DFT results

At the GGA-PBE level, LaZrPt (I4/mmm) shows a theoretical band gap E_g of 0.00 eV.

According to r²SCAN+rVV10, a (13-1) slab of RbTl2F3 (C2/c) (remark: perhaps lowered by a distortion) has a specific surface energy of 0.24 J/m^2.

At the r²SCAN+rVV10 level, beta-ZrNI shows an average volume per atom of 21.1 Å3/atom.

At the r²SCAN level, SnCO3 (R-3c) shows an average volume per atom of 14.1 Å3/atom.

According to r²SCAN, GeSi6C7 (Cmc21) has a crystal density of 3.66 g/cm^3, a formation energy with respect to competing phases of 62 meV atom⁻¹ and a cohesive energy (E_coh) of 6.28 eV atom⁻¹.

According to GGA-PBE, SrCu4Sn2 (I4/mcm) has a crystal density of 7.20 g/cm^3, a formation energy with respect to competing phases of 30 meV atom⁻¹, a cohesive energy (E_coh) of 3.37 eV atom⁻¹ and a N(E_F) of 0.31 per eV per atom.

At the r²SCAN+rVV10 level, Mg2BiI (I-42d) shows a crystal density of 4.34 g/cm^3, a formation energy with respect to competing phases of 156 meV atom⁻¹ and a cohesive energy (E_coh) of 2.40 eV atom⁻¹.

According to r²SCAN+rVV10, ThRu2Si2 (I4/mmm) has an enthalpy of formation of -0.99 eV atom⁻¹.

At the r²SCAN level, Mg2Au3PaO6 (P6322) shows an enthalpy of formation of -2.12 eV atom⁻¹.

According to HSE06, Cs2PbB6O12 (P-3) has a theoretical band gap E_g of 4.84 eV.

According to r²SCAN, WRe47 (P-62m) has an enthalpy of formation of 0.01 eV atom⁻¹.

At the r²SCAN level, a (111) slab of Pr2FeCoSi6 (P4mm) (nonmagnetic calculation) shows a specific surface energy of 1.46 J/m^2.

At the GGA-PBEsol level, CeTh2O6 (P-3m1) shows an enthalpy of formation of -3.80 eV atom⁻¹.

According to r²SCAN solubility by mass action in a pair-diffusion simulation, indium-doped silicon (1×10¹⁸ cm⁻³) topped by 20 nm doped with phosphorus to 5×10²⁰ cm⁻³, after a drive-in of 0.0035 s at 1250 °C has an active dopant concentration at the surface of 32.3 10¹⁹ cm⁻³.

According to r²SCAN+rVV10, ThRh3B (Pm-3m) has a net magnetic moment μ of 0.00 Bohr magnetons per atom.

At the r²SCAN+rVV10 level, a (100) slab of ZB InP shows a specific surface energy of 1.09 J/m^2. Measurements on InP (F-43m) find a surface energy of 0.86 J/m² ((110) face, fracture surface energy).

According to r²SCAN, a (211) slab of PtCu (Pm-3m) has a specific surface energy of 1.91 J/m^2.

At the r²SCAN level, Ge: the Ge(001) surface with 3 P and 3 H added, structure aaebde shows an energy difference ΔE with respect to the starting configuration of -0.18 eV.

At the RPBE level, a (0001) slab of Li3Ba4SiP2 (R3m) (remark: on the first side of (0001), nearest to Si) shows a RPBE transition-state energy for N2 dissociation of 0.87 eV and a dissociative chemisorption energy of N2 with fragments on neighbouring sites at the RPBE level of -1.37 eV.

According to r²SCAN+rVV10, Y3Th5Ru8 (Pm-3m) has a crystal density of 11.01 g/cm^3, a formation energy with respect to competing phases of 71 meV atom⁻¹, a cohesive energy (E_coh) of 6.55 eV atom⁻¹ and a N(E_F) of 0.45 per eV per atom.

According to r²SCAN, rhombohedral Ba2BiSbO6 has a crystal density of 7.41 g/cm^3, a formation energy with respect to competing phases of -42 meV atom⁻¹ and a cohesive energy (E_coh) of 4.83 eV atom⁻¹.

According to r²SCAN, SrGa2O4 (P21/m) has an enthalpy of formation of -2.40 eV atom⁻¹.

At the r²SCAN level, Li11Ir7Pt4Ga22 (R-3m) shows an enthalpy of formation of -0.53 eV atom⁻¹.

At the r²SCAN level, Ba2Rh5B4 (C2/m) shows a theoretical band gap E_g of 0.00 eV.

According to r²SCAN+rVV10, TlBiO2 (I-4m2) has a crystal density of 9.15 g/cm^3, a formation energy with respect to competing phases of 76 meV atom⁻¹ and a cohesive energy (E_coh) of 3.68 eV atom⁻¹.

According to HSE06+D3, CdIn2S4 (I-4) has a theoretical minimum direct energy gap of 2.60 eV, a crystal density of 4.51 g/cm^3 and a formation energy with respect to competing phases of 62 meV atom⁻¹. When CdIn2S4 (Fd-3m) is measured, the smallest direct gap is 2.62 eV (300 K, absorption). When CdIn2S4 (spinel, Fd-3m) is measured, the density is 4.934 g/cm³ (X-ray density).

According to DD-r²SCANH with spin-orbit coupling, KNaBa2V2O8 (P-3m1) has a theoretical band gap E_g of 7.08 eV.

According to r²SCAN, the (100) surface of Ba2IrGa (Pnma) has a specific surface energy of 0.35 J/m^2.

At the r²SCAN+rVV10 level, a (111) slab of CaScAu2 (Fm-3m) shows a specific surface energy of 1.11 J/m^2.

According to r²SCAN, Er2CdS4 (Fd-3m) has an enthalpy of formation of -1.97 eV atom⁻¹.

At the r²SCAN level, Pd2ZrGa (Fm-3m) shows an average volume per atom of 16.5 Å3/atom.

According to GGA-PBE, LuNi4Sn (F-43m) has an average volume per atom of 14.3 Å3/atom. When it is measured, the volume is 14.18 Å³/atom (diffraction).